kesterite CZGS (I-4), biaxially strained by -3% in the (110) plane by rev-vdW-DF2 -> V/N 18.4 Å³ per atom
CuRuCo4Ni4 (P2/m) by HSE06 (remark: doubtful: the cell isn't fully relaxed) -> V/N 11.8 Å³ per atom
chalcopyrite MgSiP2 (I-42d), +1% uniaxial strain along [100] by PBEsol -> V/N 20.7 Å³ per atom [experimental value: unstrained MgSiP2 (I-42d): volume = 20.65 Å³/atom (diffraction)]
2H-gallium(III) phosphide, biaxially strained by -2.25% in the (11-20) plane by LDA -> V/N 19.5 Å³ per atom [experimental value: unstrained GaP (F-43m): volume = 20.24 Å³/atom (diffraction)]